{"compound": "Sn3CGe2", "space_group": "P3m1", "method": "r2SCAN", "formation energy per atom [eV/atom]": 0.48}
{"compound": "hexagonal CdTe", "experiment": "CdTe (P63mc): band gap 1.47 eV (film, UV-Vis absorption)", "method": "HSE06", "calculated largest eigenvalue gap in the neighborhood of the Fermi level [eV]": 1.654, "calculated ε(lowest unoccupied) − ε(highest occupied) [eV]": 1.654}
{"compound": "(11-20)-oriented YAlInN3 surface", "space_group": "P3m1", "system": "4.8 Å film", "method": "r2SCAN", "calculated Eg (direct) [eV]": 0.465}
{"compound": "(11-20)-oriented NaSnN surface", "space_group": "P63mc", "system": "6.6 Å film", "method": "HSE06@PBE", "calculated Eg (direct) [eV]": 1.375}
{"compound": "(11-20)-oriented CoAl3 surface", "space_group": "R-3m", "system": "5.6 Å film", "method": "EAM (force field)", "γ_surf [J/m²]": 1.88}
{"compound": "Sc2BiFeO6", "space_group": "R3", "system": "neutral Bi-on-Sc antisite (site 1 of 2), 40-atom cell", "method": "SCAN", "net spin magnetisation per cell [μ_B]": 20, "maximum site-projected spin moment [μ_B]": 4.089}
{"compound": "(001)-oriented tetragonal γ-LiAlO2 surface", "system": "6.3 Å film", "method": "LDA", "calculated Eg (direct) [eV]": 3.823}
{"compound": "AlN", "system": "sheet", "method": "PBE+D3", "max. Γ phonon freq. (computed cell) [1/cm]": 863.5}